* monoclinic MgBePbSiAs$_{4}$ [C2]: r2SCAN volume 23.5 Å³/atom
* AuSn4InSb4 [P2]: r2SCAN (remark: doubtful: this method may have relaxed the cell to another structure than the given one) volume 28.0 Å³/atom
* Cu3SbS4 [P-43m]: SevenNet-l3i5 (machine-learned potential) volume 21.3 Å³/atom [measured: Cu3SbS4 (I-42m): volume 19.49 Å³/atom (diffraction)]
* cubic AuGeSb [F$\bar{4}$3m], [110] axis strained uniaxially by +1%: MS2 volume 22.8 Å³/atom